First-principles data

Within PBEsol, In3AlP4 [R3m] is found to have an atomic volume of 24.1 Å^3/atom. Within PBEsol, SnHfSi2O8 [Cmm2] is found to have a hole effective mass (harmonic mean over directions) of 1.796 m_e, a GH of 130.8 GPa, an isotropic Young's modulus in the Voigt–Reuss–Hill (VRH) scheme of 330.7 GPa, a Voigt-Reuss-Hill Poisson ratio ν_VRH of 0.264 and a polycrystalline P-wave velocity of 7.819 km/s. V4NiPd [Cmmm] was studied in PBEsol, where its ΘD (elastic) equals 417.4 K. CdZn2Te3 [Cc] was studied in GLLB-SC, where its CBM effective mass equals 0.09 m_e. Within r²SCAN, orthorhombic WSiC₂ [Pmc2₁] (on the lattice of TiSiC2) is found to have an average nearest-neighbor distance ⟨dNN⟩ of 1.897 Å and a mean W-site bond distance (CN = 5) of 2.203 Å. tetragonal Sc₃Pd₂Ni [P4/mmm] (-2% uniaxial strain along [110]) was studied in optB88-vdW, where its atomic volume equals 17.1 Å^3/atom. Within PBEsol, tetragonal Ti₅Ag₃ [P4̄m2] is found to have a lowest ω_opt(Γ) (< 0 if imaginary) of 102.3 cm-1. Within HSE12s, TaTiNi2Ge4 [P4mm] (at 10 GPa) is found to have a DOS within ~0.2 eV of EF of 0.229 states/eV per atom, a degree of spin polarisation around EF of -22.01 % and a maximum spin magnetic moment on a single atom of 0.751 Bohr magnetons. Zr2NbTe2 [I4/mmm] was studied in vdW-DF2, where its atomic volume equals 27.5 Å^3/atom. orthorhombic BaCuSn [Imm2] was studied in r²SCAN, where its E_f equals -0.41 eV per atom. Within MACE-MPA-0 (machine-learned potential), monoclinic YGaSe₂ [Pm] is found to have a lowest ω_opt(Γ) (< 0 if imaginary) of 62.91 cm-1. trigonal ordered Al₀.₅In₀.₅WO₄ [P3̄m1] was studied in PBEsol, where its elastic constant C33 equals 36.00 GPa, its elastic constant C44 equals 19.35 GPa, its Voigt-Reuss-Hill Poisson ratio ν_VRH equals 0.252, its polycrystalline P-wave velocity equals 3.794 km/s, its vt (polycrystal) equals 2.184 km/s and its ΘD (elastic) equals 285.2 K. monoclinic ordered InAs₀.₂₅P₀.₂₅Sb₀.₅ [Cm] (+3.6% shear strain between [010] and [100]) was studied in PET-OMat-S (machine-learned potential), where its energy relative to the unstrained structure equals 2.385 meV atom⁻¹ and its shear stress τ equals 0.648 GPa. Within GFN1-xTB (tight binding), tetragonal ordered Ga₀.₇₅Al₀.₂₅N [I4̄2m] (-3% uniaxial strain along [001]) (remark: without LO-TO splitting) is found to have a highest optical phonon frequency at Γ of 519 cm-1. Within r²SCAN, monoclinic RbHS [P2₁/m] is found to have an atomic volume of 26.6 Å^3/atom. trigonal ZrTaSnS₆ [P3m1] was studied in HSE06+D3(BJ) (remark: without LO-TO splitting), where its highest optical phonon frequency at Γ equals 396 cm-1. monoclinic SrInS₂Cl [C2/m] (on the lattice of SrBiS2Cl) was studied in r²SCAN (remark: without LO-TO splitting), where its highest optical phonon frequency at Γ equals 295 cm-1. orthorhombic V₂Pt [Fmmm] (on the lattice of V2Ni) was studied in PBEsol, where its theoretical electronic band gap equals 0.00 eV. Within r²SCAN, orthorhombic Ba₂Br₅ [Ibam] (-2.25% biaxial strain in the (001) plane) is found to have a longest Br–neighbour distance in the first coordination sphere of 3.849 Å and a lattice strain perpendicular to the (001) planes of 0.988 %. Within r2SCAN+rVV10, orthorhombic ZrV₃C₄ [Pmm2] is found to have a DOS within ~0.2 eV of EF of 0.498 states/eV per atom. rhombohedral Ga₄BP₄Sb [R3m] (at 6 GPa) was studied in PET-OMAD-S (machine-learned potential) (remark: without LO-TO splitting), where its highest optical phonon frequency at Γ equals 593 cm-1. Within MS2, Zr4N3 [I4/mmm] is found to have a theoretical electronic band gap of 0.00 eV. Within optB88-vdW+U, rhombohedral ZnIn₂S₄ [R3m] (+1.5% biaxial strain in the (0001) plane) is found to have an atomic volume of 23.7 Å^3/atom. In the lab, unstrained ZnIn2S4 (R3m) shows a volume of 22.65 Å³/atom (diffraction). Within r2SCAN+SOC, trigonal Zr₃MoIn₂C₂ [P3m1] is found to have an E_f of -0.66 eV per atom. Within r2SCAN+rVV10, triclinic CuSnF₆ [P1̄] (-3% uniaxial strain along [010]) is found to have an atomic volume of 12.3 Å^3/atom. Measurements on unstrained CuSnF6 (P-1) find a volume of 13.44 Å³/atom (diffraction). trigonal TiNb₃Mo₂C₃ [P3m1] was studied in HSE06 (remark: doubtful: it includes the strain energy of another functional's geometry), where its E_f equals -0.52 eV per atom. Within AM05, tetragonal NaCuHgSnS₄ [I4̄] (remark: doubtful: the gap is so narrow that the bands may be inverted) is found to have a CBM effective mass of 0.08 m_e. NbRuCo2 [P4/mmm] was studied in r²SCAN, where its ΘD (elastic) equals 517.5 K. Within PBEsol, Hg7S5Se2 [R3m] is found to have a density of 7.763 g cm⁻³, an average nearest-neighbor distance ⟨dNN⟩ of 2.564 Å, a unit-cell edge length a of 4.204 Å, a c lattice constant of 72.23 Å and a mean Hg-site bond distance (CN = 4) of 2.577 Å. Within PBEsol, hexagonal MgTi₂C [P6₃/mmc] is found to have an elastic constant C33 of 185.4 GPa, an elastic constant C44 of 6.84 GPa and a Voigt-Reuss-Hill Poisson ratio ν_VRH of 0.350. Within r²SCAN, Na5Ga2 [R-3m] is found to have an atomic volume of 25.4 Å^3/atom. tetragonal ordered Zn₀.₅Cd₀.₅O [P4/mmm] was studied in HSE06, where its theoretical electronic band gap equals 0.91 eV.